DFT results

[r2SCAN] ilmenite-type MgGeO₃ (space group R3̄, No. 148), -3% biaxial strain in the (10-10) plane (remark: without LO-TO splitting): highest zone-center phonon frequency = 763 cm⁻¹ [experiment: unstrained MgGeO3 (R-3): highest zone-centre phonon 722 cm⁻¹ (powder, Raman and infrared spectroscopy)]
[r2SCAN+SOC] InTa₃B₈ (space group P6/mmm, No. 191): density of states within about 0.4 eV of the Fermi level = 0.244 states/eV per atom
[SOGGA] Na₂CdS₂ (space group P3m1, No. 156): formation energy = -0.83 eV per atom
[PBEsol] Ag₂TiCl₆ (space group R3̄, No. 148): static dielectric constant = 21.5
[r2SCAN-L] rock-salt ZrN (space group Fm-3m), -1.6% biaxial strain in the (111) plane: density of states within about 0.2 eV of the Fermi level = 0.332 states/eV per atom, mean Fermi velocity = 9.840 10⁵ m/s, mean in-plane stress, positive in tension = -7.002 GPa
[r2SCAN] delafossite YCuO₂ (space group R3̄m, No. 166), +3% shear strain between [11-20] and [1-100] (remark: doubtful: differences from other cells or methods may come from unequal k-meshes, smearings or other settings): mean lattice thermal conductivity at 300 K = 20.92 W/(m K), lattice thermal conductivity across the c axis at 300 K = 19.08 W/(m K), lattice thermal conductivity along the c axis at 300 K = 24.61 W/(m K), mean lattice thermal conductivity at 300 K with a single isotope of each element = 21.29 W/(m K)
[r2SCAN] BaCdTiSe₄ (space group P4/nbm, No. 125): static dielectric constant = 8.2
[HSE06] In₂Al₂PAs₃ (space group R3m, No. 160): lattice constant a = 4.130 Å, lattice constant c = 40.53 Å, density = 4.487 g/cm³, mean distance to the nearest neighbour = 2.495 Å, shortest distance from As to its first shell of neighbours = 2.447 Å, longest distance from As to its first shell of neighbours = 2.647 Å
[DD-RSH-CAM+SOC] Au₂HgSiS₂Se₂ (space group C2, No. 5): calculated smallest direct gap = 2.558 eV
[r2SCAN] ThTeF₂ (space group Pmmn, No. 59): calculated smallest direct gap = 1.667 eV
[HSE06+D3(BJ)] CH₂N₄ (space group P1, No. 1): volume = 10.7 Å³ per atom
[rev-vdW-DF2] Hf₄O (space group Pm3̄m, No. 221): density of states within about 0.2 eV of the Fermi level = 0.709 states/eV per atom, shear modulus (Hill average) = 84.30 GPa, Young's modulus (Hill average) = 212.5 GPa, elastic constant C11 = 235.5 GPa, elastic constant C12 = 103.9 GPa, elastic constant C44 = 99.51 GPa
[LDA] NaBa₂CsCl₆ (space group R3, No. 146): mean electronic relative permittivity = 2.592, long-wavelength refractive index (mean over directions) = 1.610, birefringence (extraordinary less ordinary index) = -0.011
[LAK] Hf₂ZnCu (space group P4/mmm, No. 123): density of states within about 0.2 eV of the Fermi level = 1.017 states/eV per atom, mean Fermi velocity = 2.375 10⁵ m/s
[SCAN] LaSrMg₄ (space group F4̄3m, No. 216): formation energy = -0.11 eV per atom
[LDA (VWN)] MnOsAl (space group P4/nmm, No. 129), +2% uniaxial strain along [100]: density of states within about 0.2 eV of the Fermi level = 0.919 states/eV per atom
[HSE06] Cd₂ZnSe₂Te (space group P3m1, No. 156): calculated band gap = 1.49 eV
[GW (G0W0@HSE06)] LiNCO (space group Cmcm, No. 63): calculated smallest direct gap = 8.456 eV
[vdW-DF3-opt1] MgY₂Ag (space group P4/mmm, No. 123): formation energy = -0.23 eV per atom
[AM05] ZrPdSn (space group P6₃mc, No. 186): volume = 19.6 Å³ per atom [experiment: ZrPdSn (F-43m): volume 21.05 Å³/atom (diffraction)]
[PBEsol] white tin (Sn), +1.6% biaxial strain in the (100) plane, other dimensions held: lowest optical phonon at the zone centre (negative if imaginary) = 42.92 cm⁻¹
[MACE-MPA-0 (machine-learned potential)] ScZn₂SbO₆ (space group R3, No. 146): shear modulus (Hill average) = 72.25 GPa, Young's modulus (Hill average) = 188.2 GPa, elastic constant C11 = 276.0 GPa, elastic constant C12 = 123.4 GPa, elastic constant C13 = 101.5 GPa, elastic constant C33 = 233.0 GPa
[HSE03] La3Tl2Al (space group C2/m): density of states within about 0.4 eV of the Fermi level = 0.575 states/eV per atom
[r2SCAN0] Cd₂Zn₃O₅ (space group Cm, No. 8): calculated smallest direct gap = 2.595 eV [experiment: Cd0.4Zn0.6O (alloy, wurtzite, P63mc): optical gap 2.95 eV (direct, electrodeposited polycrystalline film, optical transmission)]
[HSE06] CaCd7O8 (space group P3m1): calculated band gap = 1.60 eV
[optB88-vdW] Cu₅AgSi (space group P4/mmm, No. 123), on the lattice of Pd5AgSi: density of states within about 0.2 eV of the Fermi level = 0.398 states/eV per atom
[PBEsol] NbW₄TiC₆ (space group P6̄m2, No. 187): bulk modulus = 349 GPa
[r2SCAN+D3(BJ)] hcp Mg (space group P63/mmc): resistivity times mean free path, ρλ (in the basal plane) = 10.78 10⁻¹⁶ Ω m², resistivity times mean free path, ρλ (along c) = 9.964 10⁻¹⁶ Ω m²
[HISS] antiperovskite Sc₃InN (space group Pm3̄m, No. 221), -3.6% uniaxial strain along [110], other dimensions held: density of states within about 0.2 eV of the Fermi level = 0.394 states/eV per atom, energy relative to the unstrained cell = 19.34 meV/atom, uniaxial stress, positive in tension = -10.24 GPa
[PBEsol] TiGaB (space group P6̄m2, No. 187), +0.5% biaxial strain in the (0001) plane: lattice constant a = 3.538 Å, lattice constant c = 3.327 Å, density = 5.912 g/cm³, mean distance to the nearest neighbour = 2.240 Å, shortest distance from Ti to its first shell of neighbours = 2.634 Å, longest distance from Ti to its first shell of neighbours = 2.634 Å
[PBEsol] In2BiSbS6 (space group Pmn21): mean electronic relative permittivity = 10.40, long-wavelength refractive index (mean over directions) = 3.225
[SevenNet-0 (machine-learned potential)] TaNbW₂ (space group Fm3̄m, No. 225) (remark: without LO-TO splitting): highest zone-center phonon frequency = 153 cm⁻¹